Calculated properties

Calculations on orthorhombic SnO (Pmn21, No. 31) with HSE06@PBE yield a theoretical E_g (direct) of 2.726 eV. In experiments on SnO (P4/nmm), the smallest direct gap is 2.5 eV.
With HSE03, we obtain for a rhombohedral ordered PbS0.5Se0.5(11-20) slab (R-3m, No. 166) (4.3 Å film) a theoretical E_g (direct) of 2.313 eV. In the lab, bulk PbS0.5Se0.5 (alloy, Fm-3m) shows a band gap of 0.33 eV (300 K).
Calculations on N_O (site 1 of 3) in monoclinic HfSi3O8 (C2/m, No. 12) (12.5% N) with vdW-DF yield a theoretical width of the largest electronic gap close to E_F of 1.779 eV and a theoretical energy separation between the highest filled and lowest empty states of 1.005 eV.
With r²SCAN, we obtain for orthorhombic SnGeSeTe (Amm2, No. 38) a theoretical E_gap of 0.00 eV.
Calculations on a monoclinic SnGeSiN4(010) slab (P21/m, No. 11) (6.2 Å film) with SevenNet-l3i5 (machine-learned potential) yield an E_surf of 1.62 J/m².
Calculations on a monoclinic Al2GaInN4(010) slab (Cm, No. 8) (8.1 Å film) with PBE yield a CBM depth below vacuum of 3.99 eV.
With r²SCAN, we obtain for the (001) surface of stishovite (SiO2) (12.1 Å film) a CBM depth below vacuum of 3.63 eV. As measured, SiO2 (amorphous) has an electron affinity of 0.9 eV (298 K).
Calculations on Se substituting for Cl in WZrSb2Cl2 (P-6m2) (12.5% Se) with PBE (remark: doubtful: the cells may differ in a second way, such as a distortion that only some of them made, so their differences needn't come from the stated change) yield a DOS near E_F (about ±0.4 eV) of 0.470 states/eV per atom.